Q: What does DFT-PBE give for a (11-20)-oriented surface of NiCu3 (R-3m) (thickness t = 7.4 Å)?
A: The density of states within about 0.2 eV of the Fermi level is 0.653 states/eV per atom.

Task: estimate the DFT-PBEsol result for HfMoP2 (Imm2).
Answer: density of states within about 0.2 eV of the Fermi level 0.201 states/eV per atom and mean Fermi velocity 2.996 10⁵ m/s

Task: estimate the r2SCAN+D3(BJ)-ATM result for an isolated sheet of MoReS4 (Pm) (3 layers thick).
Answer: density of states within about 0.2 eV of the Fermi level 0.505 states/eV per atom

Q: What does optB88-vdW give for a (001)-oriented slab of NbH (niobium monohydride) (approximately 8 Å thick, with F on the outermost H sites)?
A: The density of states within about 0.2 eV of the Fermi level is 1.079 states/eV per atom.

Q: What does revPBE give for a (10-10)-oriented surface of ZrN (zirconium nitride) (P63/mmc) (thickness t = 11.0 Å)?
A: The density of states within about 0.2 eV of the Fermi level is 0.402 states/eV per atom.

Q: What does DFT-PBEsol give for eta-AuSn4 (Ccce) (remark: doubtful)?
A: The density of states within about 0.2 eV of the Fermi level is 0.477 states/eV per atom.

Q: What does optB86b-vdW give for rock-salt ScS (Fm-3m)?
A: The density of states within about 0.2 eV of the Fermi level is 0.545 states/eV per atom and the mean Fermi velocity is 7.086 10⁵ m/s.

Q: What does DFT-r2SCAN give for ordered TaW0.5Mo0.5 (Immm)?
A: The density of states within about 0.2 eV of the Fermi level is 0.696 states/eV per atom and the mean Fermi velocity is 5.981 10⁵ m/s.

Task: estimate the DFT-PBE result for PtAu (R-3m).
Answer: density of states within about 0.2 eV of the Fermi level 0.565 states/eV per atom and mean Fermi velocity 6.697 10⁵ m/s

Task: estimate the DFT-r2SCAN result for a (11-20)-oriented surface of Nb2MoCN2 (P-6m2) (thickness t = 7.4 Å).
Answer: density of states within about 0.2 eV of the Fermi level 0.557 states/eV per atom

Task: estimate the DFT-PBEsol result for a (100)-oriented surface of TiNiSi2 (Pmn21) (thickness t = 7.6 Å).
Answer: density of states within about 0.2 eV of the Fermi level 0.462 states/eV per atom

Q: What does revPBE give for a (111)-oriented surface of Mn (manganese) (Fm-3m) (thickness t = 14.2 Å) (remark: doubtful)?
A: The density of states within about 0.2 eV of the Fermi level is 1.276 states/eV per atom.

Q: What does DFT-PBEsol give for the (0001) surface of dhcp Co (P63/mmc) (4.0 Å film)?
A: The density of states within about 0.2 eV of the Fermi level is 0.765 states/eV per atom, the spin polarisation near the Fermi level is -57.83 % and the largest spin moment on one atom is 1.663 μB.

Task: estimate the DFT-PBEsol result for the (11-20) surface of Ag2PdSn (P3m1) (4.6 Å film) (remark: doubtful).
Answer: density of states within about 0.2 eV of the Fermi level 0.492 states/eV per atom

Q: What does DFT-PBE give for a (110)-oriented surface of TiTaSi4 (F222) (thickness t = 8.3 Å)?
A: The density of states within about 0.2 eV of the Fermi level is 0.522 states/eV per atom.

Task: estimate the DFT-PBEsol result for a (10-11)-oriented surface of Al3Ni2 (R-3m) (thickness t = 4.7 Å).
Answer: density of states within about 0.2 eV of the Fermi level 0.584 states/eV per atom

Q: What does PBE+D3(BJ) give for a (100)-oriented surface of Li2Mg (Cmcm) (thickness t = 7.3 Å)?
A: The density of states within about 0.2 eV of the Fermi level is 0.579 states/eV per atom.

Task: estimate the DFT (LDA) result for a (110) film of RuAl (about 12 Å thick).
Answer: density of states within about 0.2 eV of the Fermi level 0.889 states/eV per atom

Q: What does DFT-PBEsol give for the (11-20) surface of hexagonal Ag2O (P-3m1) (7.7 Å film)?
A: The density of states within about 0.2 eV of the Fermi level is 0.853 states/eV per atom.

Task: estimate the PW91 result for IrCuGe2 (Pnnm).
Answer: density of states within about 0.2 eV of the Fermi level 0.357 states/eV per atom

Task: estimate the DFT-PBE result for LaAu (Pm-3m).
Answer: density of states within about 0.2 eV of the Fermi level 0.928 states/eV per atom and mean Fermi velocity 5.695 10⁵ m/s

Q: What does DFT-PBE give for a (010)-oriented surface of Ta3Ti (Cmmm) (thickness t = 4.7 Å)?
A: The density of states within about 0.2 eV of the Fermi level is 1.831 states/eV per atom.

Q: What does DFT (LDA) give for Fe2B (diiron boride) (I4/mcm)?
A: The density of states within about 0.2 eV of the Fermi level is 1.057 states/eV per atom, the spin polarisation near the Fermi level is 18.34 % and the largest spin moment on one atom is 1.099 μB.
Experiment gives it an ordered moment of 1.9 μB (tetragonal CuAl2-type, for Fe).

Q: What does WC give for a (001)-oriented surface of orthorhombic SrCuO2 (thickness t = 6.0 Å)?
A: The density of states within about 0.2 eV of the Fermi level is 0.733 states/eV per atom.

Task: estimate the DFT-PBEsol result for a (110)-oriented surface of rock-salt lutetium monosulfide (Fm-3m) (thickness t = 11.3 Å) (remark: doubtful).
Answer: density of states within about 0.2 eV of the Fermi level 0.451 states/eV per atom

Task: estimate the DFT-PBEsol result for Hf2TiMoC4 (C2/m).
Answer: density of states within about 0.2 eV of the Fermi level 0.340 states/eV per atom

Task: estimate the optB88-vdW result for CaAgZn (C2/m).
Answer: density of states within about 0.2 eV of the Fermi level 0.561 states/eV per atom

Task: estimate the vdW-DF2 result for the (100) surface of CoNi4Si10 (C2/m) (11.0 Å film).
Answer: density of states within about 0.2 eV of the Fermi level 0.377 states/eV per atom

Task: estimate the DFT-PBEsol result for the (010) surface of Nb6AsP5 (Imm2) (5.0 Å film).
Answer: density of states within about 0.2 eV of the Fermi level 0.838 states/eV per atom

Q: What does DFT-PBE give for a (100)-oriented surface of YNi2P2 (I4/mmm) (thickness t = 7.7 Å)?
A: The density of states within about 0.2 eV of the Fermi level is 0.514 states/eV per atom.

Task: estimate the DFT (LDA) result for a (11-20)-oriented surface of beta-molybdenum diboride (thickness t = 6.0 Å).
Answer: density of states within about 0.2 eV of the Fermi level 0.444 states/eV per atom

Q: What does DFT-PBE give for a (001)-oriented slab of Cr (chromium) (approximately 10 Å thick, with Mn on the outermost Cr sites) (remark: doubtful)?
A: The density of states within about 0.2 eV of the Fermi level is 0.522 states/eV per atom, the spin polarisation near the Fermi level is 7.20 % and the largest spin moment on one atom is 3.301 μB.